According to DFT (PBEsol), hcp Cd (uniaxial strain ε = +2.25% along [11-20]) (remark: without LO-TO splitting) has a maximum zone-center phonon frequency (no LO-TO splitting) of 119 1/cm.
At the MACE-MPA-0 (machine-learned potential) level, monoclinic Al10Ni3PtRh (#6) (remark: without LO-TO splitting) shows a maximum zone-center phonon frequency (no LO-TO splitting) of 382 1/cm.
At the EAM (force field) level, Bh PtCo (remark: without LO-TO splitting) shows a maximum zone-center phonon frequency (no LO-TO splitting) of 269 1/cm.
At the SevenNet-l3i5 (machine-learned potential) level, ScY2AlO6 (R3) (remark: without LO-TO splitting) shows a maximum zone-center phonon frequency (no LO-TO splitting) of 627 1/cm.
At the PET-OMat-S (machine-learned potential) level, GeSiO4 (Cmmm) (-1.5% biaxial strain in the (001) plane) (remark: without LO-TO splitting) shows a maximum zone-center phonon frequency (no LO-TO splitting) of 867 1/cm.
In experiments on unstrained InP (zincblende, F-43m), the highest zone-centre phonon is 308.2 cm⁻¹ (4.2 K, quoted from earlier work). According to DFT (PBEsol), wurtzite InP (P63mc) (-2% biaxial strain in the (0001) plane) (remark: without LO-TO splitting) has a maximum zone-center phonon frequency (no LO-TO splitting) of 338 1/cm.
At the DFT (PBEsol) level, zinc-blende FeN (F-43m) (-0.8% uniaxial strain along [110]) (remark: without LO-TO splitting) shows a maximum zone-center phonon frequency (no LO-TO splitting) of 655 1/cm.
According to PET-OMat-S (machine-learned potential), ScCrGe2 (Cmcm) (remark: without LO-TO splitting) has a maximum zone-center phonon frequency (no LO-TO splitting) of 394 1/cm.
According to r2SCAN meta-GGA, a two-dimensional crystal of ZrS2 (uniaxial strain εyy = +4.8%, y in-plane and ⊥ shortest lattice vector) (remark: without LO-TO splitting) has a maximum zone-center phonon frequency (no LO-TO splitting) of 333 1/cm.
At the DFT (PBEsol) level, trigonal Ag2Li (#164) (remark: without LO-TO splitting) shows a maximum zone-center phonon frequency (no LO-TO splitting) of 358 1/cm.
At the PET-OMat-S (machine-learned potential) level, trigonal Al3PAsSb (#156) (remark: without LO-TO splitting) shows a maximum zone-center phonon frequency (no LO-TO splitting) of 409 1/cm.
At the DFT-LDA level, tetragonal GaAlP2 (#115) (lattice parameters set to AlGaAs2 values) (remark: without LO-TO splitting) shows a maximum zone-center phonon frequency (no LO-TO splitting) of 384 1/cm.
According to DFT (PBEsol), tetragonal NbKRb2O8 (#121) (remark: without LO-TO splitting) has a maximum zone-center phonon frequency (no LO-TO splitting) of 912 1/cm.
As measured, PbTiO3 (tetragonal perovskite, P4mm) has a highest zone-centre phonon of 626.8 cm⁻¹ (ceramic, 300 K, unpolarised Raman). According to PET-MAD-S 1.6 (machine-learned potential), cubic PbTiO3 (Pm-3m) (remark: without LO-TO splitting) has a maximum zone-center phonon frequency (no LO-TO splitting) of 479 1/cm.
As measured, unstrained GaN (P63mc) has a highest zone-centre phonon of 692 cm⁻¹ (300 K, inelastic x-ray scattering). At the GFN1-xTB (tight binding) level, hexagonal GaN (+3% biaxial (11-20) strain at constant perpendicular cell length) (remark: without LO-TO splitting) shows a maximum zone-center phonon frequency (no LO-TO splitting) of 417 1/cm.
At the DFT (PBE) level, trigonal BiSnCuAu (#156) ((11-20) in-plane biaxial strain of +1%) (remark: without LO-TO splitting) shows a maximum zone-center phonon frequency (no LO-TO splitting) of 169 1/cm.
According to PET-MAD-S 1.6 (machine-learned potential), monoclinic TiZr3Hf2N6 (#8) (remark: without LO-TO splitting) has a maximum zone-center phonon frequency (no LO-TO splitting) of 541 1/cm.
Experiment gives GaAs (F-43m) a highest zone-centre phonon of 269.1 cm⁻¹ (polycrystal, 295 K, micro-Raman). According to bond-order (force field), zincblende GaAs (#216) (remark: without LO-TO splitting) has a maximum zone-center phonon frequency (no LO-TO splitting) of 305 1/cm.
At the DFT (PBEsol) level, CuZnO2 (R-3m) (remark: without LO-TO splitting) shows a maximum zone-center phonon frequency (no LO-TO splitting) of 448 1/cm.
At the PET-MAD-S 1.6 (machine-learned potential) level, orthorhombic CaCdF4 (#65) (remark: without LO-TO splitting) shows a maximum zone-center phonon frequency (no LO-TO splitting) of 451 1/cm.
At the MACE-MPA-0 (machine-learned potential) level, cubic Co4NbMo (#216) (remark: without LO-TO splitting) shows a maximum zone-center phonon frequency (no LO-TO splitting) of 292 1/cm.
According to DFT (PBE), antifluorite Li2Te (#225) (remark: without LO-TO splitting) has a maximum zone-center phonon frequency (no LO-TO splitting) of 294 1/cm.
Experimentally, NbC (Fm-3m) has a zone-centre TO phonon of 17 THz (zone-centre optical mode, TO and LO not distinguished). According to SCAN, rocksalt NbC (#225) (remark: without LO-TO splitting) has a maximum zone-center phonon frequency (no LO-TO splitting) of 520 1/cm.
According to r2SCAN meta-GGA, B1 YSb (remark: without LO-TO splitting) has a maximum zone-center phonon frequency (no LO-TO splitting) of 159 1/cm.